Computed values

WC gives orthorhombic ordered YFe$_{2}$Si$_{1.5}$Ge$_{0.5}$ in Amm2 a density of states within about 0.2 eV of the Fermi energy of 0.852 states/eV per atom. Experiment gives TaCo2Al (Fm-3m) an ordered moment of 0.75 μB (for Co). r2SCAN+rVV10 gives Heusler TaCo$_{2}$Al a density of states within about 0.2 eV of the Fermi energy of 0.205 states/eV per atom, a mean Fermi velocity ⟨v$_{F}$⟩ of 4.941 10⁵ m/s, a spin polarisation of the electronic states near the Fermi level of 100 % and a largest single-site spin moment (m$_{max}$) of 1.159 μB. PBEsol gives HfIr3 in Pm-3m (+0.75% shear strain between [001] and [110]) a density of states within about 0.2 eV of the Fermi energy of 0.693 states/eV per atom, a mean Fermi velocity ⟨v$_{F}$⟩ of 5.045 10⁵ m/s, an energy difference ΔE with respect to the unstrained lattice of 0.611 meV atom⁻¹ and a τ$_{shear}$ of 1.718 GPa. MS2 gives monoclinic Li1 O8 in C2 (biaxially strained by -2.4% in the (001) plane) a density of states within about 0.2 eV of the Fermi energy of 0.248 states/eV per atom. PBEsol gives trigonal C1 N2 V6 in P312 (at the lattice parameters of Ta$_{6}$CN$_{2}$) a density of states within about 0.2 eV of the Fermi energy of 0.784 states/eV per atom. OFR2 predicts that monoclinic Al1 Cu2 Mo1 in P2/m (at the lattice parameters of TiCu$_{2}$Al) has a density of states within about 0.2 eV of the Fermi energy of 0.533 states/eV per atom. AM05 gives tetragonal Au1 V1 in P4/nmm (at the lattice parameters of TiAu) a density of states within about 0.2 eV of the Fermi energy of 1.102 states/eV per atom, a spin polarisation of the electronic states near the Fermi level of 16.20 % and a largest single-site spin moment (m$_{max}$) of 0.591 μB. LDA+SOC predicts that cubic Co1 Mo3 in Pm$\bar{3}$n (at the lattice parameters of Mo$_{3}$Al) has a density of states within about 0.2 eV of the Fermi energy of 1.321 states/eV per atom, a largest single-site spin moment (m$_{max}$) of 0.864 μB and a largest orbital moment magnitude on any atom of 0.075 μB. OFR2 predicts that tetragonal As2 Ba1 Lu2 in I4/mmm (at the lattice parameters of BaSc$_{2}$As$_{2}$) has a density of states within about 0.2 eV of the Fermi energy of 0.817 states/eV per atom. r2SCAN+rVV10 gives orthorhombic Ca1 La1 Ni1 Ru1 in Amm2 a density of states within about 0.2 eV of the Fermi energy of 0.988 states/eV per atom and a mean Fermi velocity ⟨v$_{F}$⟩ of 2.193 10⁵ m/s. OFR2 predicts that tetragonal Nb1 Si2 Ti2 in P4/mbm (+3% [110] uniaxial strain) has a density of states within about 0.2 eV of the Fermi energy of 0.472 states/eV per atom, an energy difference ΔE with respect to the unstrained lattice of 11.06 meV atom⁻¹ and a uniaxial stress σ (positive in tension) of 7.694 GPa. LDA predicts that hexagonal Al1 Ti2 in P$\bar{6}$2m has a density of states within about 0.2 eV of the Fermi energy of 0.753 states/eV per atom. BLYP gives cubic Ir1 Pt3 in Pm$\bar{3}$m (at the lattice parameters of IrRh$_{3}$) a density of states within about 0.2 eV of the Fermi energy of 1.332 states/eV per atom. r2SCAN predicts that tetragonal Au1 Ni2 Ta1 in I4/mmm has a density of states within about 0.2 eV of the Fermi energy of 0.940 states/eV per atom and a mean Fermi velocity ⟨v$_{F}$⟩ of 2.012 10⁵ m/s. PBEsol predicts that trigonal Lu1 Mg1 Ni2 P2 in P$\bar{3}$m1 (at the lattice parameters of MgLaNi$_{2}$P$_{2}$) has a density of states within about 0.2 eV of the Fermi energy of 0.585 states/eV per atom, a ħω_p (directional average) of 3.979 eV, an in-plane Drude plasma frequency of 4.052 eV, an ω$_{p}$ ∥ c of 3.830 eV, an orientation-averaged ρλ product of 13.11 10⁻¹⁶ Ω m² and a basal-plane ρλ of 13.81 10⁻¹⁶ Ω m². rev-vdW-DF2 predicts that tetragonal YC2 in I4/mmm (+2% biaxial strain in the (001) plane, other dimensions held) has a density of states within about 0.2 eV of the Fermi energy of 0.263 states/eV per atom, a mean Fermi velocity ⟨v$_{F}$⟩ of 9.184 10⁵ m/s, an energy difference ΔE with respect to the unstrained lattice of 8.631 meV atom⁻¹ and an average in-plane stress (σ$_{xx}$ + σ$_{yy}$)/2 (tensile > 0) of 4.773 GPa. r2SCAN predicts that rhombohedral F6 Na3 Zn1 in R3 (remark: doubtful: the average over energy may be far from the value at the Fermi level itself, and can even change the other way) has a density of states within about 0.2 eV of the Fermi energy of 1.011 states/eV per atom. r2SCAN+rVV10 gives tetragonal Au1 Ca2 N1 Pt1 in P4/mmm (at the lattice parameters of Ca$_{2}$NiAuN) a density of states within about 0.2 eV of the Fermi energy of 0.285 states/eV per atom. r2SCAN+SOC predicts that tetragonal V3 W5 in P4/mmm has a density of states within about 0.2 eV of the Fermi energy of 0.524 states/eV per atom. LDA gives cubic Nb1 Si1 in P2$_{1}$3 a density of states within about 0.2 eV of the Fermi energy of 0.531 states/eV per atom. HSE12s predicts that monoclinic Pt1 Si1 in C2/m has a density of states within about 0.2 eV of the Fermi energy of 0.247 states/eV per atom and a mean Fermi velocity ⟨v$_{F}$⟩ of 12.54 10⁵ m/s. r2SCAN gives Mo2ZrCN2 in P3m1 (on the lattice of Hf2ZrCN2) a density of states within about 0.2 eV of the Fermi energy of 0.637 states/eV per atom. HSE06 gives cubic ZrPt$_{3}$ (+1.5% biaxial strain parallel to (001), zero out-of-plane strain) a density of states within about 0.2 eV of the Fermi energy of 0.103 states/eV per atom, an energy difference ΔE with respect to the unstrained lattice of 11.84 meV atom⁻¹ and an average in-plane stress (σ$_{xx}$ + σ$_{yy}$)/2 (tensile > 0) of 7.546 GPa. r2SCAN+rVV10 gives tetragonal B2 Hf1 Pt2 in I4/mmm a density of states within about 0.2 eV of the Fermi energy of 0.303 states/eV per atom.